1. hexagonal FeCoAs (space group P-62m, #189): r2SCAN heat of formation -0.03 eV atom⁻¹
2. cubic Sr₂ZnTeO₆ (space group Fm-3m, #225): r2SCAN effective mass of electrons 0.28 m₀
3. hexagonal Ti₃Se₄ (space group P6₃/m, #176): r2SCAN calculated bandgap energy 0.00 eV [expt.: Ti3Se4 (C2/m): band gap 0 eV (metallic, no gap)]
4. rhombohedral LiBa₄O₃ (space group R-3m, #166): r2SCAN transparency bandwidth above the lowest plasmon energy 0.55 eV, bandwidth of hyperbolic dispersion 0.03 eV, chroma C* 31, lightness index L* 52, color coordinate a* 13, b* component in CIE L*a*b* color space 28
5. rhombohedral Li₂TiWO₆ (space group R3, #146): PBEsol, quasi-harmonic to first order direction-averaged linear CTE at 300 K from PBEsol 13.6 10⁻⁶/K, average α_L (PBEsol, 300–1000 K) 15.6 10⁻⁶/K, thermodynamic Gruneisen parameter γ_th from PBEsol at T = 300 K 1.48
6. hexagonal Li₂BC (space group P-6m2, #187): r2SCAN+rVV10 ρ 1.53 g/cm^3, signed distance to the hull of all other phases (positive above) 15 meV per atom, atomization energy per atom 4.64 eV atom⁻¹, DOS at the Fermi level 0.11 per eV per atom
7. monoclinic CsIn₃Ga₂Te₈ (space group C2/m, #12): r2SCAN+rVV10 ρ 5.76 g/cm^3, signed distance to the hull of all other phases (positive above) 23 meV per atom, atomization energy per atom 3.01 eV atom⁻¹
8. rocksalt YbS (space group Fm-3m, #225): HSE06 calculated bandgap energy 1.04 eV [expt.: band gap 1.1 eV]
9. orthorhombic CeRuGeSi (space group Cmcm, #63): r2SCAN ρ 7.42 g/cm^3, signed distance to the hull of all other phases (positive above) -23 meV per atom, atomization energy per atom 5.58 eV atom⁻¹, DOS at the Fermi level 0.55 per eV per atom
10. LiAlTe2 (space group Ibam): r2SCAN+rVV10 ρ 4.12 g/cm^3, atomization energy per atom 3.37 eV atom⁻¹
11. Rb2AgAuH6 (space group I4/mmm): r2SCAN ρ 4.95 g/cm^3, signed distance to the hull of all other phases (positive above) 7 meV per atom, atomization energy per atom 2.34 eV atom⁻¹
12. cubic BaSr₃ (space group Pm-3m, #221): PBEsol, quasi-harmonic to first order direction-averaged linear CTE at 300 K from PBEsol 20.3 10⁻⁶/K, thermodynamic Gruneisen parameter γ_th from PBEsol at T = 300 K 0.88, isochoric thermal pressure coefficient at 300 K calculated with the PBEsol functional 0.69 MPa/K